{"formula": "Ga₃In₃SSe₅", "sg": "Cm, #8", "case": "free-standing 2D crystal, 2L", "xc": "HISS", "computed VBM–CBM gap [eV]": 2.45}
{"formula": "ZrGe", "sg": "Cmcm", "xc": "HSE06", "computed VBM–CBM gap [eV]": 0.00, "lab value": "ZrGe (Pnma): band gap = 0 eV (metallic, no gap)"}
{"formula": "ZnCu₆Pt₅", "sg": "Immm, #71", "case": "(001) surface plane, d_slab = 5.7 Å", "xc": "HSE06", "computed VBM–CBM gap [eV]": 0.00}
{"formula": "NbSc₂B₆", "sg": "P6/mmm, #191", "xc": "HSE03", "computed VBM–CBM gap [eV]": 0.00}
{"formula": "BeZnTe2", "sg": "Pna21", "xc": "HSE06", "computed VBM–CBM gap [eV]": 2.74}
{"formula": "RhSb", "sg": "Pnma", "case": "(001) surface, 6.3 Å film", "xc": "HSE06", "computed VBM–CBM gap [eV]": 0.00}
{"formula": "BeO", "sg": "F4̄3m, #216", "case": "(110) surface plane, d_slab = 10.8 Å", "xc": "LDA", "computed VBM–CBM gap [eV]": 5.88, "lab value": "bulk BeO (P63mc): band gap = 10.6 eV"}
{"formula": "Cd₂PdK₂Cl₈", "sg": "C2/m, #12", "xc": "HSE06", "computed VBM–CBM gap [eV]": 3.41}
{"formula": "InGa2N2As", "sg": "Imm2", "case": "(010) surface, 7.3 Å film", "xc": "HSE06", "computed VBM–CBM gap [eV]": 0.00}
{"formula": "Sb₂Se₃", "sg": "P2₁/m, #11", "xc": "HSE06", "computed VBM–CBM gap [eV]": 0.57, "lab value": "Sb2Se3 (orthorhombic, Pnma): band gap = 1.2 eV"}
{"formula": "CuAu₂Sc₃", "sg": "P4/mmm, #123", "case": "(110) surface plane, d_slab = 9.4 Å", "xc": "r2SCAN+SOC", "computed VBM–CBM gap [eV]": 0.00}
{"formula": "PtRh₄Ti₅", "sg": "P4/mmm, #123", "case": "(101) surface plane, d_slab = 11.4 Å", "xc": "HISS", "computed VBM–CBM gap [eV]": 0.00}
{"formula": "InYSe₂", "sg": "R3m, #160", "case": "(112̄0) surface plane, d_slab = 6.1 Å", "xc": "PBEsol", "computed VBM–CBM gap [eV]": 1.08}
{"formula": "blossite (V₂Cu₂O₇)", "case": "(010) surface plane, d_slab = 5.1 Å", "xc": "HSE06", "remark": "not the ground state", "computed VBM–CBM gap [eV]": 2.69, "lab value": "bulk V2Cu2O7 (Fdd2): band gap = 2.13 eV (powder, diffuse reflectance)"}
{"formula": "PdIn", "sg": "C2/m", "case": "(100) surface, 12.2 Å film", "xc": "r2SCAN", "computed VBM–CBM gap [eV]": 0.00, "lab value": "bulk PdIn (B2, Pm-3m): band gap = 0 eV (a metal, no gap)"}
{"formula": "MoTaTe₄", "sg": "Pmn2₁, #31", "case": "free-standing 2D crystal, 2L", "xc": "LDA", "computed VBM–CBM gap [eV]": 0.00}
{"formula": "Y3CuZn2", "sg": "P4/mmm", "xc": "HSE12", "computed VBM–CBM gap [eV]": 0.00}
{"formula": "Mo₅Nb₂Ta", "sg": "I4/mmm, #139", "xc": "HSE12s", "computed VBM–CBM gap [eV]": 0.00}
{"formula": "Pd₂Nb₃", "sg": "I4/mmm, #139", "case": "(101) surface plane, d_slab = 11.0 Å", "xc": "PBEsol", "computed VBM–CBM gap [eV]": 0.00}
{"formula": "SrCuBiS3", "sg": "P21/m", "xc": "HLE16", "computed VBM–CBM gap [eV]": 1.74}
{"formula": "ZrCrCN", "sg": "R3m, #160", "case": "(112̄0) surface plane, d_slab = 6.3 Å", "xc": "r2SCAN", "remark": "not the ground state", "computed VBM–CBM gap [eV]": 0.00}
{"formula": "Zn₃Sc₄Si", "sg": "R3̄m, #166", "case": "(101̄0) surface plane, d_slab = 6.7 Å", "xc": "HSE06", "computed VBM–CBM gap [eV]": 0.00}
{"formula": "SnNi₆Te₂", "sg": "I4mm, #107", "xc": "HSE06", "computed VBM–CBM gap [eV]": 0.00}
{"formula": "RbCsBr₂F₂", "sg": "Cmcm, #63", "xc": "DD-RSH-CAM+SOC", "computed VBM–CBM gap [eV]": 5.96}